Computed values

- VAu3 in P63/mmc: PBEsol (remark: not the ground state) density of states within about 0.2 eV of the Fermi level 1.072 states/eV per atom, spin polarisation near the Fermi level 51.98 %, largest spin moment on one atom 2.089 μB
- Y3Ag2Ga in P4/mmm: r²SCAN+rVV10 density of states within about 0.4 eV of the Fermi level 0.635 states/eV per atom
- Mn4Fe4PdPtNi2 in Cm: r2SCAN (remark: doubtful: it includes the strain energy of another functional's geometry) formation energy 0.13 eV per atom
- NaAg2TlSe2 in P-3m1, (11-20) face, 11.1 Å thick film: WC ionization energy 4.61 eV
- Ca3Ir2B in C2/c, (110) face, 12.2 Å thick film: HSE06 work function 2.88 eV
- rubidium tin trichloride (RbSnCl3) in Amm2, (010) face, 19.0 Å thick film: PBEsol (remark: doubtful: the cells may differ in a second way, such as a distortion that only some of them made, so their differences needn't come from the stated change) computed smallest direct gap 1.849 eV
- W2RuCuAl4 in Pmm2, neutral Al vacancy (next to 6 Al, 2 Ru and 4 W), 32-atom cell, from the pure elements: LDA (remark: doubtful: it includes the strain energy of another functional's geometry) formation energy 2.79 eV
- AuSbS2 in P-1, neutral antisite antimony on the sulfur sublattice (2-fold site), 32-atom supercell, elemental reference states: r2SCAN (remark: doubtful: it includes the strain energy of another functional's geometry) formation energy 1.72 eV
- Ca2Ag in I4/mmm, (100) face, 3.7 Å thick film: HISS computed band gap 0.00 eV
- SrZn3 in Pmmn, (100) face, 6.4 Å thick film: r2SCAN surface energy 0.79 J/m²
- SrLa4Ag5 in P4/mmm, (110) face, 8.0 Å thick film: AM05 (remark: doubtful: it includes the strain energy of another functional's geometry) surface energy 0.88 J/m²
- Ni2Ag2Cu2Al9 in P3m1, Mg substituting for Cu (site 2 of 2), 1 in 6: r²SCAN+rVV10 substitution energy 1.77 eV
- LaOH in R-3m, (11-20) face, 6.0 Å thick film: PBEsol ionization energy 3.71 eV
- SrScPt2In in I-4m2, magnesium incorporated on the indium sublattice, 1-in-5 replacement: PBEsol density of states within about 0.4 eV of the Fermi level 0.630 states/eV per atom
- BaNiGe in Cmce, (001) face, 11.6 Å thick film: r²SCAN+rVV10 surface energy 1.26 J/m²
- CuZn2Al in Pmmn, (100) face, 6.4 Å thick film: PBEsol work function 4.56 eV
- Ti3MnFe2 in P4/mmm, magnesium incorporated on the manganese sublattice, 1-in-4 replacement: PBEsol density of states within about 0.4 eV of the Fermi level 0.681 states/eV per atom, net spin moment of the cell 0.000 μB, largest spin moment on one atom 0.000 μB
- Ti4ZnGeC2 in P-6m2, (11-20) face, 6.1 Å thick film: PBEsol surface energy 2.45 J/m²
- Mg3Cd2ZnS6 in P3m1, aluminum incorporated on the zinc sublattice, 1-in-4 replacement: r2SCAN substitution energy 0.83 eV
- silica (SiO2) in I-42d, antimony incorporated on the silicon sublattice, 1-in-16 replacement: rev-vdW-DF2 computed gap between filled and empty levels 0.384 eV
- GaAlNSb in Cc, O substituting for N, 1 in 8: MACE-MPA-0+D3(BJ) (machine-learned potential) substitution energy -3.11 eV
- PtPd5GeSi2 in Amm2, (010) surface, 11.2 Å film: HSE12s density of states within about 0.2 eV of the Fermi level 0.195 states/eV per atom
- BaBi2As in C2/m: revTPSS density of states within about 0.4 eV of the Fermi level 0.284 states/eV per atom
- SrZnSn2 in P21/m: r2SCAN formation energy -0.46 eV per atom
- D022 VPd3 in I4/mmm, Ta substituting for V, 1 in 8: TASK density of states within about 0.4 eV of the Fermi level 0.833 states/eV per atom, spin polarisation near the Fermi level 45.09 %, largest spin moment on one atom 2.272 μB
- TiFeSi in Pnma: r2SCAN density of states within about 0.4 eV of the Fermi level 0.401 states/eV per atom
- strontium metavanadate (SrV2O6) in C2/m: PBEsol volume 12.9 Å³ per atom; vs observed: SrV2O6 (Pnma): volume = 12.49 Å³/atom (diffraction)
- FeCoAl2 in Fm-3m, (110) face, 10.0 Å thick film: LDA (remark: doubtful: it includes the strain energy of another functional's geometry) surface energy 2.74 J/m²
- Co2Ag in P-3m1: PBEsol magnetic moment 1.09 μB per atom
- AsNbO4 in P-1: r2SCAN computed widest gap near the Fermi level 2.965 eV, computed gap between filled and empty levels 2.965 eV
- Ba3MnN3 in P63/m, (0001) face, 5.4 Å thick film: r²SCAN+rVV10 magnetic moment 0.14 μB per atom
- CrPd12Sn3 in P4/mmm, zinc incorporated on the tin sublattice (site 1 of 2), 1-in-6 replacement: PBEsol substitution energy 0.86 eV